Simulation summary

Q: What does HSE06 give for CsLaSSe [R3m, No. 160]?
A: The volume per atom is 34.4 Å³/atom.

Task: estimate the vdW-DF2 result for HfTaPdSb3 [I212121, No. 24] (remark: doubtful).
Answer: energy of mixing ΔE_mix (reference states: Ta2PdSb3 and Hf2PdSb3, both in space group P-4m2) 1.430 meV atom⁻¹

Q: What does r2SCAN+rVV10 give for NaBaAgPbSe4 [I-4, No. 82]?
A: The computed minimum direct energy gap is 0.756 eV.

Task: estimate the r²SCAN result for YAlO3 [Pnma] (-2.4% biaxial strain in the (001) plane).
Answer: cell parameter a 5.198 angstrom, b-axis length 7.201 angstrom, c 5.269 angstrom, crystallographic density D_x 5.520 g/cm³, mean distance to the closest neighbouring atom 1.951 angstrom and shortest Y–neighbor distance in the first coordination shell 2.253 angstrom
In experiments on YAlO3 (Pnma), a = 5.33, b = 7.37, c = 5.18 Å (on the paper's own axes). In experiments on YAlO3 (orthorhombic, Pnma), the density is 5.35 g/cm³ (single crystal, undoped).

Q: What does SCAN give for Cs2AgCl7 [I4/mmm, No. 139] (remark: doubtful)?
A: The hole effective mass (harmonic mean over directions) is 1.177 m_e.

Task: estimate the PBEsol result for Li2MgCdN2 [R3m].
Answer: bulk modulus 99 GPa

Task: estimate the optB88-vdW result for TaTe4 [P4/mcc] (+1.6% uniaxial strain along [001]).
Answer: volume per atom 31.5 Å³/atom
When unstrained TaTe4 (P4cc) is measured, the volume is 28.89 Å³/atom (diffraction).

Q: What does PET-OMAD-S (machine-learned potential) give for Mg4Cu3AgSb4 [P-43m, No. 215]?
A: The volume per atom is 20.3 Å³/atom.